Compound & Symmetry & Case & Functional & Remark & Result & measured \\
\hline
triclinic CsRb2CoF6 & P-1 & - & PBE+U & - & largest spin moment on one atom 3.270 μB & - \\
orthorhombic Mg2Cr2MnO8 & Pmn2_1 & - & PBE+U & - & largest spin moment on one atom 3.150 μB & - \\
cubic NbMnCoTl & F-43m & - & HSE & not the ground state & largest spin moment on one atom 3.659 μB & - \\
tetragonal Li5VP2O9 & I4/mcm & +1% biaxial strain parallel to (100), zero out-of-plane strain & GGA-PBE & - & largest spin moment on one atom 1.845 μB; energy relative to the unstrained cell 0.844 meV/atom; mean in-plane stress, positive in tension 1.900 GPa & - \\
orthorhombic LiFeVO4 & Cmcm & - & r²SCAN & - & largest spin moment on one atom 3.650 μB & - \\
cubic MnGa4 & Im-3m & - & GGA-PBEsol & - & largest spin moment on one atom 1.025 μB & ordered moment = 0.8 μB (cubic PtHg4 type, for Mn, 1.5 K, neutron powder diffraction) \\
cubic CoMgCr4O8 & F-43m & - & AM05 & not the ground state & largest spin moment on one atom 2.802 μB & - \\
monoclinic Rb2Fe2O3F2 & C2/m & - & PBE+U & - & largest spin moment on one atom 4.180 μB & - \\
orthorhombic V2TlO4 & Pnma & - & PBE+U & - & largest spin moment on one atom 1.890 μB & - \\
rhombohedral NiO & R-3m & - & LDA & - & largest spin moment on one atom 1.257 μB & ordered moment = 2 μB (rhombohedral, for Ni, neutron diffraction) \\
rutile NiF2 & P4_2/mnm & - & PW91 & - & largest spin moment on one atom 1.628 μB & ordered moment = 2 μB (tetragonal, for Ni, 23 K) \\
orthorhombic V2Pd2Ag & Cmcm & - & GGA-PBE & - & largest spin moment on one atom 1.270 μB & - \\
rhombohedral Li2Ni3TaO8 & R-3m & - & PBE+U & - & largest spin moment on one atom 1.420 μB & - \\
hexagonal RbBe3CoF9 & P-6c2 & - & PBE+U & - & largest spin moment on one atom 2.820 μB & - \\
monoclinic MoV3O8 & C2/m & under biaxial strain of -0.75% in the (001) plane & HSE & - & largest spin moment on one atom 1.352 μB & - \\
Ca3CrFeO6 & R-3c & - & PBE+U & - & largest spin moment on one atom 4.190 μB & - \\
BiFeO3 & P4mm & -0.8% biaxial strain in the (001) plane & rev-vdW-DF2 & - & largest spin moment on one atom 3.648 μB; energy relative to the unstrained cell 1.198 meV/atom; mean in-plane stress, positive in tension -1.708 GPa & unstrained BiFeO3 (R3c): ordered moment = 3.75 μB (for Fe) \\
VSe2 & - & sheet, on the lattice of VS2 & LDA (VWN) & - & largest spin moment on one atom 0.560 μB & - \\
orthorhombic LiMnO2 & Pmmn & under biaxial strain of +1.5% in the (010) plane & LDA+U & - & largest spin moment on one atom 3.679 μB & LiMnO2 (Pmmn): ordered moment = 3.69 μB (for Mn, at 11 K, by neutron diffraction, on a powder) \\
CdMnNb2O7 & Ima2 & - & r²SCAN & - & largest spin moment on one atom 4.580 μB & - \\
monoclinic TiV2NbO8 & C2/m & - & HSE03 & - & largest spin moment on one atom 1.214 μB & - \\
Zr3Ni4Si6 & I4/mmm & - & GGA-PBE & - & largest spin moment on one atom 0.000 μB & - \\
trigonal LiCdCoF6 & P-31c & ferromagnetic (0001) sheets with alternating magnetization & GGA-PBEsol & - & largest spin moment on one atom 3.044 μB; energy relative to the ferromagnetic start -2.41 meV per Co atom & - \\
α-Mn2O3 & Ia-3 & - & GGA-PBEsol & - & largest spin moment on one atom 3.277 μB & Mn2O3 (Pbca): ordered moment = 4.2 μB (for Mn, 2 K, neutron powder diffraction) \\
rhombohedral Cs4MnAs2Cl12 & R-3m & +1.5% axial strain along [1-100] at fixed cross-section & GGA-PBEsol & - & largest spin moment on one atom 4.209 μB; energy relative to the unstrained cell 0.577 meV/atom; uniaxial stress, positive in tension 0.406 GPa & - \\
Li4Co3OF8 & Cm & - & r²SCAN & - & largest spin moment on one atom 2.622 μB & - \\
tetragonal Eu4Cu3In8Ga8 & P4/mmm & - & PBE+U & - & largest spin moment on one atom 6.710 μB & - \\
GdN & Fm-3m & +0.5% biaxial strain in the (110) plane & GGA-PBE & - & largest spin moment on one atom 6.804 μB; energy relative to the unstrained cell 0.657 meV/atom; mean in-plane stress, positive in tension 1.599 GPa & GdN (Fm-3m): ordered moment = 7 μB (film, 79.4 nm, for Gd, SQUID saturation magnetisation) \\
monoclinic ScBi4Mn3O12 & C2 & - & PBE+U & - & largest spin moment on one atom 3.940 μB & - \\
orthorhombic Ni7Zn5B3 & Pmma & - & GGA-PBE & - & largest spin moment on one atom 0.000 μB & - \\
orthorhombic CsFeNb2O7 & Pmc2_1 & - & r²SCAN & - & largest spin moment on one atom 4.050 μB & - \\
gaspéite (NiCO3) & - & - & optB88-vdW & - & largest spin moment on one atom 1.548 μB & ordered moment = 1.9 μB (for Ni, at 4.5 K, by neutron diffraction, on a powder) \\